Simulation summary

When Li2TaSbO6 in #148 is calculated with DFT-PBE, the reciprocal of the direction-averaged inverse hole effective mass is 2.211 m_0.
When ordered Mg0.5Hg0.5Te5 in #12 is calculated with PBE+D3(BJ), the heat of formation is -0.02 eV/atom.
When AlGa2N3 in #44 (at 8 GPa) is calculated with DFT-r2SCAN, the K0 is 232 GPa.
When orthorhombic perovskite ScAlO3 (-1.5% uniaxial strain along [001]) is calculated with DFT-PBEsol, the elastic strain energy is 2.203 meV atom⁻¹ and the stress along the uniaxial loading direction (positive for tension) is -4.756 GPa.
We ran GFN1-xTB (tight binding) on InGa2P3 in #36 (+2% uniaxial strain along [100], other dimensions held) and found that its elastic strain energy is 3.450 meV atom⁻¹ and its stress along the uniaxial loading direction (positive for tension) is 2.329 GPa.
We ran SevenNet-0 (machine-learned potential) on TiTaNb2Co8 in #156 and found that its K0 is 215 GPa.
We ran DFT-PBEsol on ilmenite MgTiO3 (remark: doubtful) and found that its effective mass of electrons is 3.33 m_0.
We ran GFN1-xTB (tight binding) on hexagonal BN (at 2 GPa) (remark: without LO-TO splitting) and found that its highest phonon wavenumber at q = 0 (without LO–TO splitting) is 1265 cm⁻¹. Experimentally, BN (hexagonal, AA' stacking, P63/mmc) at ambient pressure has a highest zone-centre phonon of 1367 cm⁻¹ (infrared spectroscopy).
We ran PET-OMAD-S (machine-learned potential) on TaNbAsP in #44 (+1.6% biaxial strain in the (001) plane) and found that its elastic strain energy is 7.627 meV atom⁻¹ and its mean in-plane normal stress in the tension-positive convention is 4.769 GPa.
We ran AM05 on RuCoNiSi6 in #44 and found that its calculated Eg is 0.00 eV.
When TaW in #65 (+3% uniaxial strain along [100], other dimensions held) is calculated with RPBE, the average DOS within approximately ±0.2 eV of the Fermi level is 0.802 states/eV per atom, the mean carrier speed at the Fermi energy is 5.874 10⁵ m/s, the elastic strain energy is 15.54 meV atom⁻¹ and the stress along the uniaxial loading direction (positive for tension) is 9.379 GPa.
We ran revPBE on zinc-blende HfN (remark: doubtful: it includes the strain energy of another functional's geometry) and found that its energy relative to the rock-salt phase is 206.1 meV atom⁻¹.